BaYAgSe3 (Cmcm) | GW (G0W0@r2SCAN) | calculated Eg 2.34 eV
Co2NiIn (P4/mmm) | LDA | V/N 12.1 Å3/atom
Nb3S2 (I4/mmm) | HSE06 (remark: doubtful: it includes the strain energy of another functional's geometry) | formation enthalpy -0.87 eV per atom
Mn14VCo (P4/mmm) | MACE-MPA-0 (machine-learned potential) | Voigt–Reuss–Hill shear modulus 31.62 GPa | Hill-averaged Young's modulus 86.94 GPa | single-crystal elastic constant C11 214.5 GPa | single-crystal elastic constant C12 24.77 GPa | single-crystal elastic constant C13 104.7 GPa | single-crystal elastic constant C33 145.9 GPa
LaNiO3 (Imma) | HSEsol | V/N 10.7 Å3/atom [measured: LaNiO3 (R-3c): volume = 11.25 Å³/atom (diffraction)]
CoRh6Ag (P4/mmm) | GGA-PBEsol (remark: not the ground state) | longitudinal sound speed in the polycrystalline material 5.810 km/s | aggregate shear-wave velocity VS 3.114 km/s | Debye characteristic temperature from elastic data 434.1 K
Hf2Ge (I4/mcm), ε_[110] = -3%, uniaxial | r²SCAN | average strain perpendicular to the loading direction 0.759 %
Rb4PtAs2 (R-3m) | vdW-DF3-opt2 | density of states within about 0.2 eV of the Fermi energy 0.910 states/eV per atom
CdSb2 (I4122) | TPSS | density of states within about 0.2 eV of the Fermi energy 0.114 states/eV per atom
TiNb5NiPt (Pmm2), +0.75% (100) biaxial strain | GGA-PBEsol | V/N 16.4 Å3/atom
La2Fe2Ag (Cmmm) | GGA-PBEsol | magnetic moment per atom 0.31 μB per atom
Cs2LiYI6 (Fm-3m) | r²SCAN | formation enthalpy -1.83 eV per atom